DFT results

| Compound | Symmetry | Case | Theory | Remark | Result | experiment |
|---|---|---|---|---|---|---|
| AlN | F-43m | +2% biaxial strain in the (111) plane, other dimensions held | r2SCAN meta-GGA | without LO-TO splitting | highest optical phonon frequency at Γ 640 cm⁻¹ | AlN (F-43m): highest zone-centre phonon = 646 cm⁻¹ (film, infrared spectroscopic ellipsometry) |
| LaKNBr | R3m | (11-20)-plane biaxial strain: +1.6%, cell clamped out of plane | DFT (PBEsol) | without LO-TO splitting | highest optical phonon frequency at Γ 364 cm⁻¹ | - |
| indium gallium aluminum nitride InGa<sub>3</sub>Al<sub>2</sub>N<sub>6</sub> | Pm | +1% uniaxial strain parallel to [010] | DFT (PBEsol) | - | strain energy 0.892 meV atom⁻¹; uniaxial stress σ (positive in tension) 2.515 GPa | - |
| SnSi<sub>2</sub>N<sub>4</sub> | Imma | - | r2SCAN meta-GGA | - | cell volume per atom 9.9 Å^3/atom | - |